Relaxed structures from a DFT study of Ba on In's site in In2O3 (Ia-3); S6-symmetric In site

They can include metastable forms, forms that only their symmetry keeps from distorting, and reference structures, such as a clean host or a free molecule. Many lattices were held, and may come from another functional.

A supercell with the defect (1 Ba, 31 In and 48 O atoms, charge -1), relaxed in r2SCAN:
80
Lattice="0 0 -10.1756 0 10.1756 0 10.1756 0 0" pbc="T T T"
In 7.639 7.318 -10.144
In 2.579 7.891 -10.125
Ba 0.258 0.258 -9.918
O 3.55 1.306 -9.208
O 6.464 3.753 -9.214
O 1.421 6.314 -9.218
O 8.632 8.778 -9.014
O 0.967 3.55 -8.87
O 6.314 0.957 -8.754
O 3.745 4.112 -8.761
O 6.068 6.497 -8.816
O 4.199 8.727 -8.839
O 8.826 6 -8.736
O 8.85 1.712 -8.638
O 1.538 8.85 -8.463
In 5.051 2.529 -7.991
In 10.116 7.568 -7.919
In 7.892 0.05 -7.597
In 2.185 5.052 -7.647
In 7.271 5.059 -7.631
In 2.945 10.116 -7.58
In 5.117 7.619 -7.276
In 10.116 2.595 -7.231
O 1.306 0.967 -6.625
O 8.803 4.156 -6.458
O 3.741 6.038 -6.53
O 6.427 9.205 -6.477
O 4.112 1.414 -6.431
O 6.038 3.646 -6.435
O 0.962 6.465 -6.423
O 9.191 8.74 -6.374
O 1.415 3.744 -6.063
O 8.727 1.337 -5.976
O 6.523 6.427 -6.042
O 3.718 8.802 -6.019
In 2.529 2.185 -5.124
In 7.62 2.899 -5.059
In 5.085 5.085 -5.091
In 10.173 5.106 -5.065
In 2.544 7.271 -5.116
In 7.647 7.979 -5.056
In 5.11 10.173 -5.07
In 10.174 10.161 -5.11
O 1.44 8.826 -4.176
O 6.497 1.359 -4.108
O 3.646 3.74 -4.138
O 8.758 6.444 -4.087
O 0.957 1.421 -3.861
O 3.753 0.962 -3.711
O 9.205 3.699 -3.749
O 6.427 4.133 -3.653
O 1.359 6.068 -3.678
O 4.133 6.523 -3.749
O 6.089 8.758 -3.732
O 8.862 9.2 -3.615
In 5.059 2.544 -2.904
In 0.032 7.639 -2.857
In 2.899 5.117 -2.556
In 2.256 10.116 -2.607
In 7.318 0.032 -2.537
In 7.979 5.119 -2.529
In 0.051 2.579 -2.284
In 5.119 7.647 -2.197
O 8.778 1.161 -1.544
O 4.156 3.718 -1.373
O 1.337 4.199 -1.449
O 6.444 6.089 -1.418
O 1.161 8.632 -1.398
O 3.802 9.19 -1.436
O 5.999 1.44 -1.35
O 1.713 1.538 -1.325
O 9.2 6.56 -1.313
O 8.739 3.802 -0.985
O 3.699 6.427 -0.971
O 6.56 8.862 -0.976
In 7.568 2.257 -0.06
In 2.596 2.944 -0.06
In 5.106 5.11 -0.003
In 10.16 5.066 -0.002
In 5.065 10.174 -0.015

A supercell with the defect (1 Ba, 63 In and 96 O atoms, charge -1), relaxed in r2SCAN:
160
Lattice="-10.1756 -10.1756 0 -10.1756 0 -10.1756 0 -10.1756 -10.1756" pbc="T T T"
Ba -20.112 -20.111 -20.111
O -11.727 -11.577 -19.194
O -14.3 -13.842 -18.996
O -16.593 -16.223 -18.931
In -13.075 -15.274 -17.802
In -12.449 -10.121 -17.764
In -15.265 -12.719 -17.465
In -10.223 -7.566 -17.399
O -16.608 -14.305 -16.694
O -13.941 -11.145 -16.665
O -8.85 -9.191 -16.742
O -16.224 -18.931 -16.593
O -14.306 -16.694 -16.608
O -11.154 -11.594 -16.549
O -18.931 -16.593 -16.223
O -13.838 -13.917 -16.23
O -11.603 -8.829 -16.137
In -12.719 -17.465 -15.265
In -15.261 -15.26 -15.26
In -17.802 -13.074 -15.274
In -10.171 -10.179 -15.261
In -7.638 -7.978 -15.276
In -12.718 -12.37 -15.249
O -13.843 -18.996 -14.299
O -16.694 -16.608 -14.306
O -11.603 -13.919 -14.291
O -8.738 -11.516 -14.302
O -13.851 -8.827 -14.28
O -11.145 -16.666 -13.941
O -8.827 -14.28 -13.851
O -16.231 -13.837 -13.917
O -14.291 -11.602 -13.919
O -9.197 -8.744 -13.933
O -11.148 -6.501 -13.903
O -13.917 -16.23 -13.837
O -18.997 -14.299 -13.842
O -11.512 -11.147 -13.805
O -6.437 -9.203 -13.846
In -15.275 -17.802 -13.075
In -10.175 -12.718 -13.065
In -17.465 -15.264 -12.719
In -12.37 -15.249 -12.718
In -13.066 -10.174 -12.718
In -7.974 -10.177 -12.728
In -2.863 -10.147 -12.718
In -12.379 -5.072 -12.706
In -10.122 -17.764 -12.448
In -15.25 -12.718 -12.37
In -5.073 -12.706 -12.379
In -10.183 -7.638 -12.385
O -11.578 -19.194 -11.726
O -8.829 -16.137 -11.603
O -13.92 -14.291 -11.603
O -19.195 -11.726 -11.577
O -16.55 -11.155 -11.594
O -6.435 -11.152 -11.616
O -11.526 -9.199 -11.603
O -8.84 -6.073 -11.621
O -11.147 -13.805 -11.512
O -9.199 -11.603 -11.526
O -14.302 -8.737 -11.516
O -4.17 -8.748 -11.529
O -6.073 -6.517 -11.529
O -11.154 -3.649 -11.5
O -11.594 -16.55 -11.154
O -3.649 -11.5 -11.153
O -8.764 -8.843 -11.165
O -11.616 -6.435 -11.152
O -16.666 -13.941 -11.145
O -6.501 -13.903 -11.148
O -13.806 -11.512 -11.147
In -7.566 -17.398 -10.223
In -10.179 -15.261 -10.171
In -12.719 -13.066 -10.174
In -7.639 -12.385 -10.183
In -15.261 -10.171 -10.179
In -10.184 -10.184 -10.184
In -5.111 -10.182 -10.187
In -12.728 -7.974 -10.177
In -2.599 -7.923 -10.232
In -7.649 -7.297 -10.186
In -10.188 -5.11 -10.182
In -5.095 -5.093 -10.177
In -17.765 -12.448 -10.121
In -12.719 -2.862 -10.147
O -8.745 -13.933 -9.196
O -11.604 -11.526 -9.199
O -16.742 -8.849 -9.191
O -6.563 -8.846 -9.22
O -13.846 -6.436 -9.203
O -3.702 -6.419 -9.217
O -8.762 -3.839 -9.228
O -9.191 -16.742 -8.849
O -14.28 -13.851 -8.827
O -16.137 -11.603 -8.829
O -6.073 -11.622 -8.84
O -8.843 -11.165 -8.763
O -3.84 -9.228 -8.761
O -11.165 -8.764 -8.843
O -9.22 -6.562 -8.846
O -6.445 -6.073 -8.755
O -11.517 -14.302 -8.738
O -13.934 -9.196 -8.745
O -11.53 -4.17 -8.748
O -1.303 -8.455 -8.629
O -8.629 -1.302 -8.455
In -10.177 -12.728 -7.974
In -15.277 -7.637 -7.978
In -5.11 -7.643 -7.988
In -10.232 -2.599 -7.924
In -7.978 -15.276 -7.637
In -17.399 -10.223 -7.566
In -12.385 -10.183 -7.638
In -7.297 -10.186 -7.648
In -7.989 -5.109 -7.643
In -2.894 -5.106 -7.636
In -10.187 -7.648 -7.297
In -5.059 -2.557 -7.275
O -8.846 -9.22 -6.562
O -13.903 -11.148 -6.501
O -11.529 -6.073 -6.516
O -1.365 -6.007 -6.455
O -6.437 -4.125 -6.526
O -9.204 -13.845 -6.436
O -11.152 -11.616 -6.435
O -6.074 -8.755 -6.445
O -4.125 -6.525 -6.436
O -9.217 -3.701 -6.42
O -6.517 -11.529 -6.073
O -11.622 -8.84 -6.073
O -8.756 -6.445 -6.073
O -3.654 -3.751 -6.047
O -6.456 -1.365 -6.007
In -12.707 -12.379 -5.072
In -10.182 -10.187 -5.11
In -5.093 -10.177 -5.094
In -7.644 -7.989 -5.109
In -2.557 -7.275 -5.059
In -10.177 -5.094 -5.093
In -5.095 -5.095 -5.095
In -0.002 -5.065 -5.063
In -7.637 -2.894 -5.106
In -5.063 -0.001 -5.065
O -8.749 -11.529 -4.169
O -6.526 -6.436 -4.125
O -1.419 -3.734 -4.092
O -9.229 -8.761 -3.84
O -6.048 -3.654 -3.751
O -6.42 -9.216 -3.702
O -3.751 -6.047 -3.654
O -4.092 -1.418 -3.734
O -11.5 -11.153 -3.649
In -10.147 -12.718 -2.862
In -5.107 -7.636 -2.894
In -7.924 -10.232 -2.599
In -7.276 -5.059 -2.557
O -6.007 -6.455 -1.365
O -3.734 -4.092 -1.418
O -8.456 -8.629 -1.302
In -5.066 -5.063 -0.001

A supercell with the defect (1 Ba, 31 In and 48 O atoms, charge -1), relaxed in HSE06:
80
Lattice="0 0 -10.1514 0 10.1514 0 10.1514 0 0" pbc="T T T"
In 7.613 7.289 -10.117
In 2.577 7.874 -10.101
Ba 0.19 0.191 -9.96
O 3.555 1.306 -9.182
O 6.449 3.745 -9.188
O 1.42 6.306 -9.191
O 8.587 8.735 -8.97
O 0.969 3.556 -8.846
O 6.048 6.476 -8.793
O 4.183 8.707 -8.816
O 6.306 0.961 -8.731
O 3.733 4.097 -8.74
O 8.807 5.985 -8.712
O 8.849 1.686 -8.632
O 1.519 8.849 -8.465
In 5.04 2.523 -7.97
In 10.094 7.553 -7.894
In 7.874 0.05 -7.573
In 2.181 5.04 -7.628
In 7.254 5.049 -7.611
In 2.925 10.098 -7.57
In 5.103 7.603 -7.258
In 10.097 2.581 -7.225
O 1.305 0.969 -6.596
O 3.731 6.026 -6.511
O 6.41 9.183 -6.458
O 4.096 1.411 -6.417
O 6.026 3.641 -6.42
O 8.783 4.138 -6.447
O 0.962 6.45 -6.407
O 9.17 8.721 -6.349
O 1.41 3.734 -6.054
O 8.706 1.336 -5.967
O 6.505 6.415 -6.029
O 3.704 8.784 -6.014
In 2.522 2.182 -5.111
In 5.073 5.074 -5.078
In 10.149 5.09 -5.06
In 2.539 7.255 -5.103
In 5.091 10.15 -5.062
In 10.149 10.141 -5.091
In 7.602 2.894 -5.048
In 7.628 7.962 -5.043
O 1.438 8.808 -4.166
O 6.475 1.359 -4.102
O 3.64 3.732 -4.125
O 8.737 6.427 -4.079
O 0.96 1.421 -3.845
O 3.744 0.963 -3.702
O 9.182 3.694 -3.741
O 1.358 6.049 -3.675
O 4.121 6.506 -3.737
O 6.072 8.738 -3.725
O 6.414 4.122 -3.645
O 8.839 9.176 -3.602
In 5.048 2.54 -2.897
In 0.033 7.613 -2.862
In 2.256 10.094 -2.598
In 7.288 0.034 -2.538
In 2.893 5.103 -2.548
In 7.961 5.108 -2.522
In 0.05 2.578 -2.277
In 5.108 7.629 -2.19
O 8.734 1.182 -1.564
O 4.137 3.704 -1.368
O 1.335 4.184 -1.445
O 6.426 6.072 -1.413
O 1.181 8.588 -1.416
O 3.801 9.171 -1.43
O 5.984 1.439 -1.343
O 1.685 1.52 -1.302
O 9.175 6.55 -1.311
O 8.72 3.802 -0.98
O 3.693 6.41 -0.969
O 6.549 8.84 -0.976
In 7.553 2.257 -0.057
In 2.581 2.926 -0.054
In 5.089 5.092 -0.002
In 10.14 5.06 -0.002
In 5.059 10.15 -0.01

A supercell with the defect (1 Ba, 31 In and 48 O atoms, charge -1), relaxed in PBEsol:
80
Lattice="0 0 -10.1698 0 10.1698 0 10.1698 0 0" pbc="T T T"
In 7.631 7.31 -10.139
In 2.574 7.893 -10.123
Ba 0.245 0.246 -9.924
O 3.558 1.309 -9.202
O 6.461 3.75 -9.207
O 1.413 6.321 -9.211
O 8.633 8.773 -9.021
O 0.967 3.559 -8.861
O 6.32 0.959 -8.756
O 3.742 4.111 -8.757
O 6.062 6.493 -8.812
O 4.192 8.725 -8.833
O 8.817 5.998 -8.735
O 8.857 1.7 -8.638
O 1.532 8.858 -8.47
In 5.049 2.527 -7.989
In 10.11 7.565 -7.921
In 7.892 0.046 -7.595
In 2.18 5.05 -7.643
In 7.264 5.057 -7.627
In 2.942 10.113 -7.578
In 5.11 7.615 -7.271
In 10.112 2.591 -7.227
O 1.308 0.968 -6.611
O 8.797 4.152 -6.455
O 3.736 6.035 -6.525
O 6.422 9.197 -6.474
O 4.11 1.413 -6.427
O 6.035 3.645 -6.433
O 0.962 6.462 -6.42
O 9.181 8.739 -6.378
O 1.412 3.742 -6.059
O 8.724 1.336 -5.977
O 6.516 6.423 -6.041
O 3.714 8.797 -6.018
In 2.526 2.181 -5.12
In 7.614 2.898 -5.059
In 5.08 5.081 -5.089
In 10.166 5.101 -5.064
In 2.542 7.264 -5.112
In 7.641 7.976 -5.056
In 5.105 10.167 -5.068
In 10.167 10.154 -5.107
O 1.434 8.818 -4.172
O 6.492 1.358 -4.107
O 3.644 3.737 -4.134
O 8.753 6.439 -4.086
O 0.958 1.414 -3.849
O 3.749 0.963 -3.708
O 9.196 3.696 -3.747
O 6.423 4.129 -3.653
O 1.357 6.063 -3.677
O 4.128 6.517 -3.747
O 6.083 8.754 -3.73
O 8.854 9.192 -3.619
In 5.057 2.543 -2.905
In 0.03 7.632 -2.86
In 2.898 5.111 -2.555
In 2.248 10.111 -2.604
In 7.309 0.031 -2.538
In 7.975 5.114 -2.528
In 0.046 2.575 -2.277
In 5.114 7.642 -2.194
O 8.772 1.149 -1.536
O 5.997 1.435 -1.352
O 4.151 3.715 -1.372
O 1.336 4.193 -1.445
O 6.439 6.084 -1.416
O 1.149 8.633 -1.397
O 3.791 9.182 -1.431
O 1.699 1.532 -1.312
O 9.191 6.551 -1.316
O 8.738 3.792 -0.988
O 3.695 6.423 -0.973
O 6.55 8.854 -0.978
In 7.565 2.249 -0.059
In 2.591 2.943 -0.057
In 5.101 5.106 -0.003
In 10.153 5.063 -0.002
In 5.062 10.168 -0.016
